Computed values

HSE06 predicts that Sc6TeO12 [R-3, #148] has a calculated min. direct gap of 5.41 eV.
HSE06 predicts that Hg3TeS2 [C2, #5] has a calculated min. direct gap of 1.38 eV and a calculated band gap including spin-orbit coupling of 1.27 eV.
HSE06 predicts that In2TeSe [P-3m1, #164] has a calculated min. direct gap of 0.92 eV.
HSE06 predicts that monoclinic nickel tungsten oxide has a calculated min. direct gap of 4.02 eV and a calculated band gap including spin-orbit coupling of 3.89 eV. As measured, NiWO4 (P2/c) has a band gap of 2.97 eV (wolframite). As measured, NiWO4 (P2/c) has a smallest direct gap of 3.0 eV (nanostructure, UV-Vis-NIR absorbance).
HSE06 gives cubic pyrochlore calcium pyroniobate a calculated min. direct gap of 2.92 eV and a calculated band gap including spin-orbit coupling of 2.91 eV. In experiments on Ca2Nb2O7 (phase not stated), the band gap is 4.3 eV (powder).
HSE06 predicts that YCsSe2 [R-3m, #166] has a calculated min. direct gap of 3.43 eV.
HSE06+D3 gives Cu3Er3Sb4 [I-43d, #220] (remark: 4f levels left out) a calculated min. direct gap of 0.77 eV.
HSE06 gives Pb3SnTe4 [P4/mmm] a calculated min. direct gap of 0.65 eV and a calculated band gap including spin-orbit coupling of 0.00 eV.
HSE06 predicts that pyrite-type CdSe2 [Pa-3] has a calculated min. direct gap of 1.72 eV and a calculated band gap including spin-orbit coupling of 1.47 eV.
HSE06 predicts that ZnGa4As4S [R3m] has a calculated min. direct gap of 1.42 eV and a calculated band gap including spin-orbit coupling of 1.30 eV.
HSE06 predicts that TlAgTi4P6O24 [R-3, #148] has a calculated min. direct gap of 3.99 eV, a calculated band gap including spin-orbit coupling of 3.96 eV, a theoretical density of 3.82 g/cm^3 and an energy above the convex hull of competing phases of 5 meV per atom.
HSE06 predicts that Ca4GeN4 [P21/c, #14] has a calculated min. direct gap of 2.46 eV.
HSE06 predicts that InMg2CuSe4 [Pmn21, #31] has a calculated min. direct gap of 1.94 eV, a theoretical density of 4.38 g/cm^3 and an energy above the convex hull of competing phases of 14 meV per atom.
HSE06 gives NdNaO2 [I41/amd, #141] (remark: 4f levels left out) a calculated min. direct gap of 4.97 eV.
r2SCAN predicts that CdSrO2 [P4/mmm, #123] has a calculated min. direct gap of 0.90 eV.
HSE06 predicts that CuCdAlS3 [C2221] has a calculated min. direct gap of 2.42 eV.